compound	symmetry	case	theory	remark	result	experiment
CdSnO3 (cadmium metastannate)	No. 12	-1.2% uniaxial strain along [010]	r2SCAN meta-GGA	-	a 12.10 angstrom; length of lattice vector b 3.217 angstrom; cell length c 7.323 angstrom; ρ 6.797 g/cm^3; average distance from each atom to its closest neighbor 2.056 angstrom; shortest Sn nearest-neighbour distance 1.988 angstrom	unstrained CdSnO3 (perovskite type, Pnma): density = 7.615 g/cm³ (X-ray cell volume)
FeNiSn2	No. 191	at 12 GPa	PW91	-	net magnetic moment μ 0.41 μB per atom	-
Pb3WO5BrCl	No. 63	-3% biaxial strain in the (010) plane, other dimensions held	r2SCAN meta-GGA	doubtful	average electron effective mass 2.33 m₀	-
KMgSb	No. 129	-	DFT-LDA	doubtful	ε∞ (isotropic average) 7.800; mean long-wavelength refractive index 2.793	-
TaSSe	P63mc	-	PBE+D3(BJ)	-	mean atomic volume 20.2 A^3/atom	-
ordered In0.5Ga0.5As	No. 166	-	PET-OMat-S (machine-learned potential)	-	mean atomic volume 21.6 A^3/atom	-
ordered Hf0.4Zr0.2Ti0.4N	No. 166	-	DFT (PBE)	-	density of states N(E) averaged over approximately EF ± 0.2 eV 0.397 states/eV per atom	-
ScZrMnCo	No. 99	-	DFT-LDA	-	density of states N(E) averaged over approximately EF ± 0.2 eV 0.904 states/eV per atom; ⟨vF⟩ 2.425 10⁵ m/s; spin polarisation in the vicinity of the Fermi level -53.93 %; largest single-site spin moment (m_max) 0.871 Bohr magnetons	-
ordered WTiSe0.5Te3.5	No. 156	-	r2SCAN meta-GGA	-	density of states N(E) averaged over approximately EF ± 0.4 eV 0.308 states/eV per atom	-
Ga2CS	No. 156	-	revTPSS	-	average electron effective mass 0.39 m₀	-
B2 CoGa	Pm-3m	-	r2SCAN meta-GGA	-	⟨vF⟩ 2.648 10⁵ m/s	-
Si6C5Ge	No. 156	-	r2SCAN meta-GGA	doubtful	density of states N(E) averaged over approximately EF ± 0.4 eV 0.135 states/eV per atom	-
GeZrO3	Pm-3m	-	vdW-DF-cx	-	bulk elastic modulus 168 GPa	-
Ca2CuO2Cl2 (calcium copper oxychloride)	No. 139	+2.4% biaxial strain in the (001) plane, other dimensions held	PBE+D4	-	density of states N(E) averaged over approximately EF ± 0.2 eV 0.143 states/eV per atom	-
Al2AsNO8	No. 16	-	SevenNet-0+D3(BJ) (machine-learned potential)	-	formation energy per atom -1.30 eV atom⁻¹	-
Ta2MoLi	Fm-3m	-	DFT (PBE)	-	formation energy per atom 0.19 eV atom⁻¹	-
zinc-blende mercuric selenide	No. 216	-2.4% biaxial strain in the (111) plane	PET-MAD-S 1.6 (machine-learned potential)	-	lowest Γ-point phonon frequency excluding acoustic modes (imaginary reported as negative) 115.5 cm^-1	-
rutile WO2	P42/mnm	-	DFT (PBE)	-	ρ 10.56 g/cm^3; average distance from each atom to its closest neighbor 1.985 angstrom; a 5.007 angstrom; cell length c 2.709 angstrom; average W-site bond length (6 nearest neighbors) 2.037 angstrom	WO2 (monoclinic, P21/c): density = 10.82 g/cm³ (X-ray density)
chalcopyrite copper gallium selenide	-	+1.6% biaxial strain in the (001) plane, other dimensions held	DFT (PBEsol)	without LO-TO splitting	ω_max(Γ) 230 cm^-1	unstrained CuGaSe2 (I-42d): highest zone-centre phonon = 257 cm⁻¹ (polarised infrared reflectivity)
ordered Sr0.5Ca0.5Zn2Bi2	No. 10	-	DFT (PBEsol)	-	formation energy per atom -0.28 eV atom⁻¹	-
Ni3ISn2N	No. 160	-1.5% uniaxial strain along [1-100], other dimensions held	vdW-DF-cx	-	density of states N(E) averaged over approximately EF ± 0.2 eV 0.472 states/eV per atom	-
LiH (lithium hydride)	No. 225	-1.5% uniaxial strain along [110]	GW (G₀W₀@PBE)	-	computed Eg (direct) 4.791 eV	-
nickeline (nickel arsenide)	No. 194	-	PET-OMat-S (machine-learned potential)	-	lowest Γ-point phonon frequency excluding acoustic modes (imaginary reported as negative) 123.5 cm^-1	-
ordered AsSbSe0.5Te2.5	No. 6	-0.5% biaxial strain in the (001) plane	DFT-LDA	doubtful: the k-points may have missed a band edge, or a crossing of bands	computed Eg (direct) 0.281 eV	-
Li7VSn	No. 65	-	DFT (PBE)	-	largest single-site spin moment (m_max) 0.000 Bohr magnetons	-
ordered ScIn0.5Ga0.5O3	No. 164	+1.5% uniaxial strain along [0001], other dimensions held	r2SCAN meta-GGA	-	computed band-gap energy 2.48 eV	-
Ga4BAs2Sb3	No. 160	-	DFT (PBEsol)	doubtful	density of states N(E) averaged over approximately EF ± 0.2 eV 0.035 states/eV per atom	-
GdLaPd4	No. 216	-1% biaxial strain in the (001) plane	DFT (PBEsol)	-	largest single-site spin moment (m_max) 6.766 Bohr magnetons; E_strained − E_unstrained 1.707 meV atom⁻¹; average of the two in-plane principal stresses (tension taken as positive) -1.453 GPa	-
VTiSi2	Cmmm	-	r2SCAN meta-GGA	-	mean atomic volume 13.6 A^3/atom	-
BiOBr (bismuthyl bromide)	No. 62	+1.5% biaxial strain in the (001) plane	r²SCAN+D4	-	average electron effective mass 0.61 m₀	-
rutile-type zirconium oxide	-	-	DFT-LDA	without LO-TO splitting	ω_max(Γ) 786 cm^-1	ZrO2 (monoclinic, P21/c): highest zone-centre phonon = 757 cm⁻¹ (highest Raman-active mode, Raman spectroscopy)
ordered LiTa0.5Nb0.5O3	No. 146	-0.75% biaxial strain in the (0001) plane	MACE-MPA-0 (machine-learned potential)	-	E_strained − E_unstrained 0.831 meV atom⁻¹; average of the two in-plane principal stresses (tension taken as positive) -1.641 GPa	-